Simulation summary

Within RPA, on RPBE's structures, NiPtAl<sub>2</sub> (110) (space group Fm-3m, cubic) (sites: 2) is found to have a RPA adsorption energy of CO of -0.69 eV.
In<sub>4</sub>Al<sub>2</sub>O<sub>9</sub> (space group Cmcm, orthorhombic) was studied in r2SCAN, where its mass density equals 6.25 g/cm^3, its decomposition energy (negative if stable) equals 31 meV atom⁻¹ and its cohesive energy E<sub>c</sub> equals 5.13 eV per atom.
Ca<sub>2</sub>Pd<sub>6</sub>B (331) (space group Fm-3m, cubic) was studied in PBEsol, where its WF equals 3.98 eV.
Within HSE06, Sr<sub>2</sub>La<sub>2</sub>CoFeO<sub>8</sub> (space group Amm2, orthorhombic) is found to have a largest atomic magnetic moment of 3.91 μ_B, a saturation magnetisation μ_0M_s of 0.00 T and an energetic preference for ferromagnetism over the lowest-lying alternative ordering of -11 meV per magnetic atom.
DyVO<sub>4</sub> (space group I4<sub>1</sub>/amd, tetragonal) was studied in HSE06 (remark: 4f levels left out), where its calculated bandgap equals 4.49 eV. As measured, it has a band gap of 3.65 eV (powder, diffuse reflectance).
CaAu(BF4)F6 (space group P3) was studied in optB88-vdW, where its formation energy per atom equals -2.33 eV per atom.
V<sub>2</sub>Re (space group P-3m1, trigonal) was studied in r2SCAN, where its mass density equals 11.73 g/cm^3, its decomposition energy (negative if stable) equals 19 meV atom⁻¹, its cohesive energy E<sub>c</sub> equals 5.94 eV per atom and its Fermi-level density of states equals 0.54 per eV per atom.
LiAlTiO4 (space group P4122) was studied in r2SCAN, where its formation energy per atom equals -3.10 eV per atom.
Within the study of adsorption in BEEF-vdW (on RPBE's structures), the (201) surface of Ni5Cu7 (space group Cmmm) is found to have a BEEF-vdW ensemble uncertainty in the H adsorption energy of 0.08 eV, a BEEF-vdW ensemble uncertainty in the S adsorption energy of 0.19 eV and a BEEF-vdW error estimate for the adsorption energy of hydrogen relative to that of sulfur of 0.14 eV.
N in an interstitial position in Hf<sub>2</sub>ZrNi<sub>2</sub> (space group C2/m, monoclinic) was studied in r2SCAN, where its binding energy of a single interstitial N atom equals 4.31 eV, its relaxation volume Ω<sub>rel</sub> of an interstitial nitrogen atom equals 0.2 Å3 and its change in total magnetic moment of the cell on adding one N atom equals 0.00 μ_B.
Within r2SCAN, Sc<sub>2</sub>ReB<sub>3</sub> (010) (space group Cmcm, orthorhombic) is found to have a surface energy σ of 1.52 J/m2.
H in an interstitial position in BiInTeO<sub>6</sub> (space group P312, trigonal) was studied in the study of a defect in DD-RSH-CAM (with r²SCAN's lattice and size correction), where its DD-RSH-CAM donor ionization energy equals 1.29 eV, its defect acceptor level above the VBM (DD-RSH-CAM) equals 2.98 eV, its DD-RSH-CAM depth of the defect's deepest level from the nearer band edge equals 1.29 eV and its DD-RSH-CAM defect formation energy of the +1 hydrogen interstitial at the valence band edge (relative to gaseous H<sub>2</sub>) equals -2.56 eV.
Within the filling of voids (r²SCAN), Bi<sub>12</sub>AuTa<sub>3</sub>O<sub>28</sub> (space group P1, triclinic) (element: H) is found to have a number of H atoms inserted per formula unit of 1.
Within HSE06, Ca<sub>11</sub>Pd<sub>2</sub>Ge<sub>17</sub>O<sub>48</sub> (space group P1, triclinic) is found to have a volume of 11.6 Å³/atom.
Within HSE06, Mg<sub>4</sub>Ti<sub>3</sub>O<sub>10</sub> (space group P1, triclinic) is found to have a calculated E<sub>g</sub> (direct) of 5.02 eV, a mass density of 3.58 g/cm^3 and a decomposition energy (negative if stable) of 26 meV atom⁻¹.
NaMg3Pt2Ga2 (space group P3m1) was studied in RPA on RPBE's orbitals, for r²SCAN's lowest face, where its surface formation energy calculated within the random-phase approximation (RPA) equals 0.46 J/m2.